Q: What does PBE give for LiCNS in P63mc?
A: The single-crystal elastic constant C13 is 8.72 GPa, the single-crystal elastic constant C33 is 60.81 GPa, the single-crystal elastic constant C44 is 3.88 GPa, the Poisson's ratio from the Hill-averaged bulk and shear moduli is 0.338, the v_L (polycrystal) is 4.134 km/s and the S-wave velocity of the polycrystalline material is 2.045 km/s.

Q: What does SevenNet-0 (machine-learned potential) give for Al3AsN2 in P3m1, #156?
A: The E_form is -0.83 eV per atom.

Task: estimate the PBE result for an atomically thin sheet of iron tantalum selenide (FeTaSe4) (+3.6% uniaxial strain along a shortest lattice vector).
Answer: electron work function 4.83 eV

Task: estimate the r2SCAN+D3(BJ) result for ZrGeTe4 in Cmc21 (+0.75% shear strain between [100] and [001]).
Answer: ⟨d_NN⟩ 2.732 Å, minimum distance from Ge to its nearest neighbors 2.681 Å and maximum first-shell Ge–neighbour separation r_max 2.855 Å

Q: What does PBE give for intermetallic RuNi in R-3m, #166?
A: The electronic DOS in a window of about ±0.2 eV centered on the Fermi energy is 1.406 states/eV per atom.

Task: estimate the PBE+D3(BJ) result for MoReS2Se2 in P-6m2, #187.
Answer: electronic DOS in a window of about ±0.2 eV centered on the Fermi energy 0.457 states/eV per atom, spin polarization near the Fermi level 12.15 % and largest local spin magnetic moment μ_spin 0.377 μB

Task: estimate the r2SCAN+D3(BJ) result for face-centered cubic Au.
Answer: volume 17.3 Å³/atom
Measurements on it find a volume of 16.96 Å³/atom (diffraction).

Task: estimate the r2SCAN result for intermetallic LuCuSn in P63mc, #186.
Answer: electronic DOS in a window of about ±0.2 eV centered on the Fermi energy 0.129 states/eV per atom

Task: estimate the GFN1-xTB (tight binding) result for an atomically thin sheet of ordered WS1.5Se0.5 (+1% uniaxial strain along a shortest lattice vector).
Answer: strain energy 1.016 meV/atom and σ_2D (uniaxial, tensile positive) 1.065 N/m

Task: estimate the LDA result for ordered Sc0.5In0.5N in C2/m, #12 (-0.5% biaxial strain in the (001) plane) (remark: doubtful).
Answer: orientationally averaged effective hole mass (harmonic average) 0.557 m0

Task: estimate the PET-OMAD-S (machine-learned potential) result for ordered In0.5Ga0.5Sb in P3m1, #156 (-3% uniaxial strain along [1-100]).
Answer: strain energy 4.911 meV/atom and uniaxial stress (+ tensile, − compressive) -1.642 GPa

Q: What does PBEsol give for cesium copper oxide (CsCuO) in Cmcm, #63?
A: The lowest optical phonon frequency at Γ (imaginary shown as negative) is 36.36 cm-1.

Q: What does TPSS give for platinum nickel silicide (PtNiSi2) in P21, #4 (+3% biaxial strain in the (001) plane)?
A: The electronic DOS in a window of about ±0.4 eV centered on the Fermi energy is 0.312 states/eV per atom and the ⟨σ_∥⟩ (tension positive) is 4.246 GPa.

Q: What does rev-vdW-DF2 give for Ge2SbTe5Y in P3m1, #156 (at 1 GPa)?
A: The volume is 29.6 Å³/atom.

Task: estimate the PBEsol result for intermetallic Mo2Rh3 in P-3m1, #164.
Answer: computed energy gap 0.00 eV

Task: estimate the r2SCAN result for In3Ga2P2As3 in R3m (at 3 GPa).
Answer: computed lowest direct bandgap 0.484 eV

Task: estimate the PET-OMat-S (machine-learned potential) result for Al2In5P5Sb2 in R3m, #160 (remark: without LO-TO splitting).
Answer: highest optical phonon frequency at Γ 421 cm-1

Q: What does PBE+D3(BJ) give for copper selenide (CuSe) in P4/nmm, #129 (-1.5% uniaxial strain along [100])?
A: The lowest optical phonon frequency at Γ (imaginary shown as negative) is 113.7 cm-1.

Q: What does MACE-MPA-0 (machine-learned potential) give for Zn2SeTe in P2?
A: The E_form is -0.43 eV per atom.

Task: estimate the PBEsol result for MgZnSi2O6 in R3.
Answer: density 4.501 g/cm³, ⟨d_NN⟩ 1.817 Å, a 4.750 Å, lattice parameter c 13.70 Å and mean bond length between the Si site and its 6 nearest neighbours 1.799 Å

Task: estimate the HSE03 result for an atomically thin sheet of BiSbTe3.
Answer: E_vac − E_VBM 5.50 eV

Q: What does PBE+D3(BJ) give for ordered NaGaS1.5Se0.5 in Pm, #6 (remark: doubtful: it includes the strain energy of another functional's geometry)?
A: The E_form is -0.63 eV per atom.

Task: estimate the PBE result for intermetallic TiCu in P4/mmm, #123.
Answer: volume 14.7 Å³/atom
In the lab, TiCu (P4/mmm) shows a volume of 14.08 Å³/atom (diffraction).

Q: What does rev-vdW-DF2 give for tin molybdenum sulfide (SnMoS4) in P-3m1, #164?
A: The a is 3.476 Å, the lattice parameter c is 11.56 Å, the density is 4.709 g/cm³ and the ⟨d_NN⟩ is 2.503 Å.